Calculated properties

formula	symmetry	system	functional	remark	result	experimental value
vacancy-ordered double perovskite cesium hexaiodoplatinate(IV)	-	-	r2SCAN	doubtful	⟨ε_∞⟩ 4.673; mean long-wavelength refractive index 2.162	-
CGe₃Si₃Sn	Cm	uniaxial strain ∥ [100]: +2%, transverse dimensions constant	GFN1-xTB (tight binding)	-	strain energy per atom 3.749 meV per atom; uniaxial tensile stress (negative in compression) 2.932 GPa	-
O₃PtZn	Cmcm	-	PBE	-	cell volume per atom 10.8 Å³ per atom	-
Ge₃N₈Zr₃	R3̄m	-	SevenNet-0 (machine-learned potential)	-	K_0 218 GPa	-
C₂SbTa	R3m	-	PBE+D3(BJ)	-	directionally averaged hole effective mass (harmonic mean) 0.550 m_0	-
Al2BiPO8	P222	-	PBE+D3(BJ)	doubtful	directionally averaged hole effective mass (harmonic mean) 4.375 m_0	-
anatase-type zirconium(IV) oxide	-	-	PBEsol	-	static relative permittivity 15.5	ZrO2 (phase not stated): static permittivity 25 (approximate value)
Br₃Cs₂Na	P3̄m1	-	PET-MAD-S 1.6 (machine-learned potential)	-	E_f -2.01 eV per atom	-
Ag₃Ir	Pmm2	-	r2SCAN	-	DOS near E_F (about ±0.2 eV) 0.440 states/eV per atom; spin polarization around the Fermi energy -6.01 %; highest spin moment of any atom 0.735 μB	-
GeLu₂O₇Si	Pm	-	PBE	-	mean distance between the lutetium site and the 7 closest atoms 2.308 Å	-
tetragonal barium metatitanate	-	-	PET-OMAD-S (machine-learned potential)	-	cell volume per atom 12.7 Å³ per atom	volume 12.85 Å³/atom (diffraction)
BaLi₂S₂	P3̄m1	-	PBEsol	without LO-TO splitting	highest optical phonon frequency at Γ 396 cm⁻¹	-